At the r²SCAN+rVV10 level, HfZr2O5Te [Pmmn] shows a magnetic moment of 0.0 μB per atom. According to r2SCAN meta-GGA, ThPt2Sn2 [P21/m] has a volume of 22 Å³ per atom. According to DFT (PBE), orthorhombic SnHgNa2S4 [Pmn21] has a density of 3.65 g/cm³ and a cohesive energy of 2.89 eV/atom. According to r²SCAN+rVV10, triclinic Mg(PO2F2)2·2H2O [P-1] has a volume of 11 Å³ per atom. According to r2SCAN meta-GGA, tetragonal CdCs2IBr3 [P4/nmm] has a formation energy of -1.6 eV per atom. According to r2SCAN meta-GGA, tetragonal Ir2KGe2 [I4/mmm] has a volume of 20 Å³ per atom. At the r²SCAN+rVV10 level, monoclinic Ta2NiSe5 shows a density of 7.64 g/cm³, an energy above competing phases of -27 meV/atom, a cohesive energy of 5.22 eV/atom and a states at Fermi level of 0.07 per eV per atom. According to r²SCAN+rVV10, CeBi2O4Se [P4/mmm] has a density of 8.82 g/cm³, an energy above competing phases of 18 meV/atom and a cohesive energy of 5.04 eV/atom. According to r²SCAN+rVV10, RbScS2 [R-3m] has a volume of 24 Å³ per atom. When it is measured, the volume is 23.98 Å³/atom (293 K, diffraction). According to DFT (PBE), tetragonal PdHf2 [I4/mmm] has a formation energy of -0.5 eV per atom. According to HSE06 hybrid DFT, Cu2(CO3)Br2 [C2] has a computed least direct gap of 2.25 eV and a density of 4.04 g/cm³. According to r2SCAN meta-GGA, orthorhombic NbZrO4F [P2221] has a density of 4.75 g/cm³, an energy above competing phases of 33 meV/atom and a cohesive energy of 6.82 eV/atom. At the r²SCAN+rVV10 level, orthorhombic MgSrF4 [Cmc21] shows a volume of 13 Å³ per atom. As measured, MgSrF4 (P21) has a volume of 13.31 Å³/atom (298 K, diffraction). At the r2SCAN meta-GGA level, alpha-GaLiSiO4 shows an electronic permittivity by r2SCAN of 2.68. At the DFT (PBE) level, Ba3MoO6 [P21/c] (compare: mixture) shows a volume in PBE of 17.17 Å³ per atom and a formation energy in PBE of -2.556 eV per atom. At the r²SCAN+rVV10 level, orthorhombic BaGeSb [Cmcm] shows a volume of 32 Å³ per atom.